Crystal, Space group, Case, Theory, V/N [Å³ per atom], measured
Cs8Cu6MnF30, "Fm-3m, cubic", -, r²SCAN+U, 38.0, -
ScSb3S6, "Cmc2_1, orthorhombic", -, DFT-r2SCAN, 24.8, -
Cu2SeO6, "P-1, triclinic", -, r²SCAN+rVV10, 12.4, -
Fe2O3, Imma, -, DFT-HSE06, 10.9, Fe2O3 (R-3c): volume = 10.04 Å³/atom (diffraction)
ZrRu2O5, "Pmn2_1, orthorhombic", -, DFT-r2SCAN, 11.5, -
Cu4ZnO3, "P2_1/c, monoclinic", -, DFT-r2SCAN, 12.4, -
Ti2RhCu2Ge2Si2, "P4mm, tetragonal", -, DFT-r2SCAN, 14.4, -
Rb3AgO(NO3)F, P-62m, no spin, DFT-r2SCAN, 19.7, -